{"compound": "tetragonal CoNi2Zn(100) surface", "space_group": "I4/mmm, no. 139", "system": "3.5 Å thick", "method": "r²SCAN+rVV10", "work function [eV]": 4.71}
{"compound": "Pt2Cu", "space_group": "P63/mmc", "system": "(0001) surface, 6.6 Å film", "method": "r²SCAN+D3(BJ)-ATM", "work function [eV]": 5.85}
{"compound": "tetragonal W3B2(101) surface", "space_group": "P4/mbm, no. 127", "system": "8.4 Å thick", "method": "r²SCAN", "work function [eV]": 4.22}
{"compound": "rhombohedral Zr2WVC4(11-20) surface", "space_group": "R3m, no. 160", "system": "7.9 Å thick", "method": "r²SCAN", "work function [eV]": 3.49}
{"compound": "Ta5Mo2", "system": "(0001) film, about 13 Å thick ({111} on the underlying cubic axes), with V for the outermost Ta", "method": "HSE06", "remark": "doubtful", "work function [eV]": 3.85}
{"compound": "rhombohedral TiTaCN(11-20) surface", "space_group": "R3m, no. 160", "system": "4.6 Å thick", "method": "optB88-vdW", "work function [eV]": 4.16}
{"compound": "tetragonal HfTi3P2(100) surface", "space_group": "I4mm, no. 107", "system": "3.6 Å thick", "method": "GGA-PBEsol", "work function [eV]": 3.74}
{"compound": "hexagonal TiPdIn(10-10) surface", "space_group": "P6_3/mmc, no. 194", "system": "8.0 Å thick", "method": "r²SCAN+D3(BJ)", "work function [eV]": 4.80}
{"compound": "tetragonal VCo3Ni4(100) surface", "space_group": "I4/mmm, no. 139", "system": "3.4 Å thick", "method": "GGA-PBEsol", "work function [eV]": 4.89}
{"compound": "tetragonal La3ZnIn2(110) surface", "space_group": "P4/mmm, no. 123", "system": "10.6 Å thick", "method": "HSE06", "work function [eV]": 2.98}
{"compound": "hexagonal ScCuIn(11-20) surface", "space_group": "P6_3/mmc, no. 194", "system": "4.5 Å thick", "method": "LDA", "work function [eV]": 4.38}
{"compound": "orthorhombic Ni2AuGa(100) surface", "space_group": "Pmma, no. 51", "system": "8.9 Å thick", "method": "HSE06", "work function [eV]": 4.22}
{"compound": "HfNbCN", "space_group": "P3m1", "system": "(11-20) surface, 7.8 Å film", "method": "r²SCAN", "work function [eV]": 4.03}
{"compound": "NbRu3", "space_group": "P63/mmc", "system": "(0001) surface, 6.5 Å film", "method": "GGA-PBEsol", "work function [eV]": 4.70}
{"compound": "monoclinic VMo4(100) surface", "space_group": "C2/m, no. 12", "system": "6.3 Å thick", "method": "GGA-PBEsol", "work function [eV]": 4.18}
{"compound": "tetragonal HfPd2Ag(110) surface", "space_group": "P4/mmm, no. 123", "system": "7.2 Å thick", "method": "LDA", "work function [eV]": 4.55}
{"compound": "tetragonal AlB2P2As(100) surface", "space_group": "I-4m2, no. 119", "system": "8.6 Å thick", "method": "HSE06", "remark": "doubtful", "work function [eV]": 4.97}
{"compound": "VRuAg2", "space_group": "P4/nmm", "system": "(101) surface, 8.6 Å film", "method": "GGA-PBEsol", "work function [eV]": 4.44}
{"compound": "rhombohedral TiTe2 (titanium(IV) telluride)", "space_group": "R-3m, no. 166", "system": "nanosheet, 4-layer stack", "measured": "TiTe2 (1T-CdI2 type, P-3m1): work function = 5.5 eV ((001) face, very-low-energy electron diffraction)", "method": "rVV10", "work function [eV]": 5.02}
{"compound": "CoMnS3", "space_group": "P21/m", "system": "(010) surface, 11.4 Å film", "method": "LDA", "remark": "doubtful", "work function [eV]": 5.40}
{"compound": "monoclinic V2Sn2S5Se3", "space_group": "Cm, no. 8", "system": "nanosheet, number of layers: 1", "method": "r²SCAN+D3(BJ)", "remark": "doubtful", "work function [eV]": 5.92}
{"compound": "monoclinic TaW5(110) surface", "space_group": "C2/m, no. 12", "system": "9.0 Å thick", "method": "HSE06", "work function [eV]": 4.08}
{"compound": "tetragonal SrMg4Ag2(001) surface", "space_group": "P4_2/mnm, no. 136", "system": "4.6 Å thick", "method": "HSE12s", "remark": "doubtful", "work function [eV]": 3.39}
{"compound": "Ti2Te", "space_group": "I4/mmm", "system": "(100) surface, 8.7 Å film", "method": "r²SCAN", "work function [eV]": 3.61}